Calculated properties

[GFN1-xTB (tight binding)] ordered Sn0.25Si0.25Ge0.5 (space group P3m1), +2% isotropic strain within the (0001) plane: average volume per atom = 26 Å^3/atom
[vdW-DF] Ge2Fe2O5 (space group P-3m1): average volume per atom = 13 Å^3/atom
[MACE-MPA-0+D3(BJ) (machine-learned potential)] NaLaAu4O8 (space group I-4): average volume per atom = 14 Å^3/atom
[GGA-PBEsol] Si8C5Ge3 (space group Cm), -2.4% uniaxial strain parallel to [001]: average volume per atom = 13 Å^3/atom
[GGA-PBEsol] TiTaNbN3 (space group Imm2), -0.5% uniaxial strain along [010]: average volume per atom = 10 Å^3/atom
[PET-OMat-S (machine-learned potential)] Fe5Co4Pt (space group P4/mmm): average volume per atom = 12 Å^3/atom
[PBE+U] EuPt2In6Al (space group I4/mmm): average volume per atom = 24 Å^3/atom
[r²SCAN] TaW2Mo2C5 (space group P3m1), P3m1 order with 7% unlike pairs: average volume per atom = 11 Å^3/atom
[revPBE+D3(BJ)] LiBSe2 (space group P3m1), +1.5% biaxial strain in the (0001) plane: average volume per atom = 18 Å^3/atom
[GFN1-xTB (tight binding)] NbW3S7Se (space group P3m1), +2% uniaxial strain parallel to [1-100]: average volume per atom = 17 Å^3/atom
[CHGNet 0.3.0 (machine-learned potential)] RhCu (space group P-6m2): average volume per atom = 13 Å^3/atom
[PBE+D3(BJ)] ZrW2MoSe8 (space group P-6m2): average volume per atom = 21 Å^3/atom
[SevenNet-0 (machine-learned potential)] TiFeCoNi (space group P4mm): average volume per atom = 12 Å^3/atom
[GFN1-xTB (tight binding)] SiSn (space group C2/c), -0.5% biaxial strain in the (001) plane: average volume per atom = 27 Å^3/atom
[GGA-PBEsol] alpha-Ga2O3 (space group R-3c), +2% uniaxial strain along [0001]: average volume per atom = 10 Å^3/atom [experiment: unstrained Ga2O3 (C2/m): volume 10.44 Å³/atom (273 K, diffraction)]
[r²SCAN] Pb2NCl (space group R-3m): average volume per atom = 22 Å^3/atom
[GGA-PBE] Ag3Cl2Br (space group P-6m2): average volume per atom = 23 Å^3/atom
[EAM (force field)] CoCu3 (space group P-6m2): average volume per atom = 12 Å^3/atom
[MACE-MPA-0 (machine-learned potential)] CoPt2Al (space group P3m1), at p = 10 GPa: average volume per atom = 14 Å^3/atom
[PET-OMat-S (machine-learned potential)] IrNi2Si6 (space group I4/mmm), at 4.5 GPa: average volume per atom = 14 Å^3/atom
[GGA-PBEsol] Sc5InN6 (space group C2/m), +0.5% biaxial strain in the (100) plane: average volume per atom = 11 Å^3/atom
[GGA-PBE] zircon-type bismuth orthovanadate, +1.2% uniaxial strain parallel to [110]: average volume per atom = 15 Å^3/atom [experiment: unstrained BiVO4 (I41/amd): volume 14.63 Å³/atom (diffraction)]
[GGA-PBEsol] ordered TiGe0.5Si1.5 (space group P2/c): average volume per atom = 14 Å^3/atom
[LDA] Ag3In (space group P-3m1), -1.2% isotropic strain within the (0001) plane: average volume per atom = 17 Å^3/atom [experiment: unstrained Ag3In (Pm-3m): volume 17.79 Å³/atom (diffraction)]
[MACE-MPA-0 (machine-learned potential)] SnGeO4 (space group Cmmm), -0.75% biaxial strain in the (001) plane: average volume per atom = 11 Å^3/atom
[RPBE] YFeSi (space group P4/nmm): average volume per atom = 18 Å^3/atom
[GGA-PBE] ordered BaHg0.5Zn0.5O2 (space group P2), +3% isotropic strain within the (100) plane: average volume per atom = 20 Å^3/atom
[GGA-PBE] indium(III) phosphide (InP): average volume per atom = 27 Å^3/atom [experiment: volume 25.41 Å³/atom (diffraction)]
[LDA] AgCrF3 (space group I4/mcm), spin-paired calculation: average volume per atom = 11 Å^3/atom
[PET-OMat-S (machine-learned potential)] TiBi (space group P63/mmc): average volume per atom = 24 Å^3/atom
[GGA-PBEsol] Li2VSe2 (space group Fmm2): average volume per atom = 20 Å^3/atom
[PBE+D3(BJ)] Cu2CdSnO4 (space group C2/m), -1% isotropic strain within the (001) plane: average volume per atom = 14 Å^3/atom